Computed values

linear response in r2SCAN run on Li3B2 [R-3m, rhombohedral] finished: electron-phonon coupling λ = 0.44
r2SCAN+D4 run on Te6O11Cl2 [P2_1, monoclinic] finished: lowest optical vibration at Γ = 29 cm⁻¹, highest vibration at Γ, with the longitudinal shift = 817 cm⁻¹, least principal static permittivity = 13.00
vdW-DF3-opt2 run on cubic Li2S finished: formation energy = -1.43 eV/atom [measured: formation enthalpy -441 kJ/mol (298 K)]
r2SCAN+rVV10 run on Hg2SO4 [P2/c, monoclinic] finished: calculated band gap = 2.37 eV
r2SCAN+rVV10 run on GaBa2SbS5 [Pnma, orthorhombic] finished: volume = 26.8 Å³/atom
DFT-r2SCAN run on B2 RuTa [Pm-3m, cubic] finished: calculated band gap = 0.00 eV
DFT-r2SCAN run on RbAc2CuTeSe3 [Cc] finished: formation energy = -1.69 eV/atom
PBEsol, at 300 K with vibrations run on GdRh3B2 [P6/mmm] finished: volume at 300 K with vibrations by PBEsol = 13.07 Å³ per atom [measured: volume 13.11 Å³/atom (diffraction)]
DFT-r2SCAN run on Ca4MgTl5 [P4/mmm] finished: share of sunlight that a flat surface absorbs = 24 %, plasmonic quality −ε1/ε2 at 555 nm = 1.31, reflectance at 555 nm = 68 %, transmittance of daylight through a film 10 nm thick = 49 %, contrast of the reflectance between polarisations at 555 nm = 1 points, ratio of the second-greatest to the greatest of the three principal plasma energies = 1
DFT-r2SCAN run on BaAlBO3F2 [P6_3/m, hexagonal] finished: formation energy = -3.45 eV/atom
isotropic Eliashberg theory in PBEsol run on Cu2Ca3N3 [I4/mmm, tetragonal] finished: superconducting temperature by isotropic Eliashberg theory = 0.0 K
r2SCAN+rVV10 run on LuTe2 [P4/nmm, tetragonal] finished: magnetic moment = 0.00 μB/atom
r2SCAN+D4 run on GaN4O4F7 [P1, triclinic] finished: magnetic moment = 0.00 μB/atom
G0W0 with spin-orbit coupling run on Ga2SrSbH2 [Cm, monoclinic] finished: calculated band gap = 1.31 eV
DFT-r2SCAN run on Sc2SnTe [P-6m2] finished: formation energy = -1.00 eV/atom
DFT-r2SCAN run on NaCl-type SnSe finished: volume = 27.2 Å³/atom [measured: volume 27.27 Å³/atom (diffraction)]
DFT-PBE run on LaNi2 [I4/mmm] finished: volume = 18.8 Å³/atom [measured: LaNi2 (Fd-3m): volume 16.80 Å³/atom (diffraction)]
r2SCAN, an upper bound run on NdKGeS4 [P2_1, monoclinic] finished: barrier to reversing the polarisation = 7.6 meV per atom
r2SCAN+rVV10 run on Sn4InRa [P6/mmm, hexagonal] finished: density = 7.29 g/cm³, energy above competing phases = 52 meV/atom, cohesive energy = 3.32 eV/atom, states at Fermi level = 0.45 per eV per atom
DFT-PBE run on Ba4Pt5Si3 [R3] finished: formation energy = -0.86 eV/atom
r2SCAN+rVV10 run on BiRb2Cl3F2 [P2_1/m, monoclinic] finished: magnetic moment = 0.00 μB/atom
DFT-HSE06 run on AlZn2SbN4 [Pmn2_1, orthorhombic] finished: calculated least direct gap = 2.26 eV
r2SCAN, harmonic run on TaAlCa2O6 [R-3, rhombohedral] finished: lowest optical phonon at Γ (negative if imaginary) by r2SCAN = -6 cm⁻¹, highest phonon at Γ without the LO shift by r2SCAN = 869 cm⁻¹, lowest phonon among the waves that double the cell (negative if imaginary) by r2SCAN = 72 cm⁻¹, top of the phonon spectrum by r2SCAN = 869 cm⁻¹
r2SCAN+rVV10 run on Ag3PO4 [Pmn21] finished: volume = 13.5 Å³/atom [measured: Ag3PO4 (P-43n): volume 13.68 Å³/atom (diffraction)]
DFT-HSE06 run on LiLaO(OH)2 [P21] finished: calculated band gap = 5.54 eV
DFT-HSE06 run on WSb2O6 [P2_1/c, monoclinic] finished: calculated least direct gap = 1.28 eV [measured: WSb2O6 (P-1): band gap 2.42 eV (nanostructure, UV-vis absorption edge of a suspension)]
DFT-r2SCAN run on GaTeCl [Pnnm, orthorhombic] finished: electron effective mass = 0.51 m_e
DFT-r2SCAN run on Cs13S2 [R-3, rhombohedral] finished: formation energy = -0.44 eV/atom
DFT-r2SCAN run on MgK3F5 [P4/mmm, tetragonal] finished: density = 2.77 g/cm³, energy above competing phases = 5 meV/atom, cohesive energy = 4.25 eV/atom
DFT-HSE06 run on TaKN2 [I-42d, tetragonal] finished: volume = 18.5 Å³/atom
anisotropic Eliashberg theory in PBEsol run on NbTa2ZrB4 [Pmm2, orthorhombic] finished: superconducting temperature by anisotropic Eliashberg theory = 0.0 K
the Wannier-Mott model (on r2SCAN's masses and permittivity) run on calcite-type InBO3 [R-3c, rhombohedral] finished: radius of the exciton by the Wannier-Mott model = 5.1 Å, binding energy of the exciton by the Wannier-Mott model = 0.412 eV